Calculated properties

BLYP+D3 predicts that KClF₆ (#166) (-0.8% biaxial strain in the (11-20) plane) has a mean atomic volume of 14.6 Å^3/atom.

Experimentally, GaS (P63/mmc) at ambient pressure has a volume of 21.57 Å³/atom (diffraction). SevenNet-0+D3(BJ) (machine-learned potential) gives 2H-GaS (at 4 GPa) a mean atomic volume of 19.5 Å^3/atom.

HSE predicts that Ni₂Cu₃ (#71) (remark: doubtful) has a mean atomic volume of 11.8 Å^3/atom.

LAK gives NaHgPbSb (#216) a mean atomic volume of 31.1 Å^3/atom.

In the lab, unstrained C6H8N10O10 (P-1) shows a volume of 10.11 Å³/atom (173 K, diffraction). rVV10 gives C₆H₈N₁₀O₁₀ (#2) (-0.5% biaxial strain in the (001) plane) a mean atomic volume of 9.9 Å^3/atom.

GGA-PBEsol gives Hg₈Ag (#139) a mean atomic volume of 22.2 Å^3/atom.

As measured, unstrained ZrS (P4/nmm) has a volume of 19.88 Å³/atom (diffraction). GFN1-xTB (tight binding) predicts that ZrS (#129) (+1.5% biaxial strain in the (110) plane) has a mean atomic volume of 20.5 Å^3/atom.

MACE-MPA-0 (machine-learned potential) predicts that WSi₈ (#139) has a mean atomic volume of 13.4 Å^3/atom.

HSEsol predicts that CrMnAs₂ (#31) (-0.5% biaxial strain in the (100) plane) (remark: doubtful: it relaxed to a cell whose proportions differ from the given one's by over 8%) has a mean atomic volume of 17.0 Å^3/atom.

MACE-MPA-0 (machine-learned potential) gives Ti5Mn4Cu (P4/mmm) a mean atomic volume of 13.4 Å^3/atom.

r2SCAN+rVV10 predicts that ordered Hf₀.₇₅Ti₀.₂₅S₁.₅Se₀.₅ (#12) has a mean atomic volume of 22.3 Å^3/atom.

In experiments on CS14 (R-3m) at ambient pressure, the volume is 25.30 Å³/atom (diffraction). LDA predicts that CS₁₄ (#166) (at 1 GPa) has a mean atomic volume of 20.5 Å^3/atom.

BLYP gives PbGe₃ (#115) (-0.5% biaxial strain in the (110) plane) a mean atomic volume of 30.9 Å^3/atom.

MACE-MPA-0 (machine-learned potential) predicts that Zr2PbB (R-3m) has a mean atomic volume of 20.1 Å^3/atom.

PET-OMat-S (machine-learned potential) gives BaGe₂O₅ (#12) a mean atomic volume of 13.0 Å^3/atom.

r2SCAN-L gives V₄Pt (#69) (at 12 GPa) a mean atomic volume of 13.2 Å^3/atom.